crystal; symmetry; system; measured; functional; remark; theoretical band gap [eV]
triclinic HfTi5Te18; P1; -; -; HSE06+D3(BJ); -; 0.00
hexagonal PtNi2Cu3; P-6m2; (11-20) facet, t_film = 6.4 Å; -; HISS; -; 0.00
cubic RuSeTe; P213; (0 0 1) facet, t_film = 9.2 Å; -; LAK; -; 0.76
orthorhombic Fe7Co; Fmmm; (1 1 0) facet, t_film = 4.0 Å; -; DFT (PBEsol); -; 0.00
orthorhombic Na2CuAs; Cmcm; -; -; HSEsol; -; 1.24
tetragonal Ti5CuAl4; P4/mmm; (1 0 1) facet, t_film = 11.1 Å; -; HSE06 hybrid DFT; -; 0.00
Ca2MgS3; P-3m1; -; -; HSE06 hybrid DFT; -; 3.56
monoclinic VTeSe4; C2/m; two-dimensional structure, 2 ML; -; HSEsol; doubtful; 0.24
CrRh2; -; slab cut parallel to the (001) plane, around 11 angstroms thick, outermost chromium swapped out for molybdenum; -; HSE06 hybrid DFT; -; 0.00
monoclinic Li2CaBr4; C2/m; (1 1 0) facet, t_film = 4.0 Å; -; HSE06 hybrid DFT; -; 5.37
low-temperature CrI3; -; -; CrI3 (R-3): optical gap 1.51 eV (film, 2 layers, 10 K, transmission absorption spectroscopy); vdW-DF2; -; 0.98
monoclinic Hf2PtGa2; C2/m; -; -; HISS+SOC; -; 0.00
tetragonal Sc5Ru4Pt; P4/mmm; (1 0 1) facet, t_film = 12.5 Å; -; HSE06 hybrid DFT; -; 0.00
Sr2Au3Al6; P-62m; (10-10) surface, 20.6 Å film; -; HSE06 hybrid DFT; -; 0.00
hexagonal In3AlO6; P-6m2; (11-20) facet, t_film = 6.8 Å; -; HSE06 hybrid DFT; -; 2.60
rhombohedral Ca2RuCuO6; R3; -; -; r2SCAN meta-GGA; doubtful; 0.26
trigonal Ni2Zn2Ge; P-3m1; (10-10) facet, t_film = 10.2 Å; -; r²SCAN+rVV10; -; 0.00
In6GaSn2; C2/m; (001) surface, 10.1 Å film; -; HSE06 hybrid DFT; -; 0.00
TiRh8; -; slab cut parallel to the (110) plane, roughly 11 Å in thickness, corresponding to a {100} face of the cubic parent; -; HISS; -; 0.00
rhombohedral Ca4Ag2InGa; R-3m; (11-20) facet, t_film = 7.8 Å; -; HSE06 hybrid DFT; -; 0.00
Tl2WBr6; I4/m; (101) surface, 11.7 Å film; -; DFT (PBEsol); -; 0.00
monoclinic Cd4HgS4Te; Cm; (0 1 0) facet, t_film = 6.3 Å; -; HISS; -; 2.72
tetragonal Ni5Cu; P4/mmm; (1 1 0) facet, t_film = 5.2 Å; -; HSE06 hybrid DFT; -; 0.00
BaNi2P4; I4/mmm; -; -; HSE06 hybrid DFT; -; 0.00
FeCo4Ni4; I4/mmm; (001) surface, 3.5 Å film; -; r²SCAN+rVV10; -; 0.00
monoclinic Sr2UCu2S5; C2/m; (0 1 0) facet, t_film = 3.9 Å; -; HSE12; -; 2.99
Cu2CrSe4; P-42m; sheet, 1 layer; -; HSE06 hybrid DFT; -; 1.03
cubic MgAgBi; F-43m; (1 1 0) facet, t_film = 11.7 Å; -; HSE06 hybrid DFT; -; 0.00
monoclinic Ba4SiGeTe8; Pm; -; -; rVV10; -; 0.62
monoclinic PbHfO3; C2/m; (1 1 0) facet, t_film = 3.7 Å; bulk PbHfO3 (perovskite, Pbam): band gap 3.4 eV (optical measurement); HSE06 hybrid DFT; -; 4.52
tetragonal Ag2SnFCl5; I4mm; -; -; HSE06 hybrid DFT; -; 2.28
monoclinic Ca3Bi3As2PSe3; Cm; -; -; mTASK; -; 1.83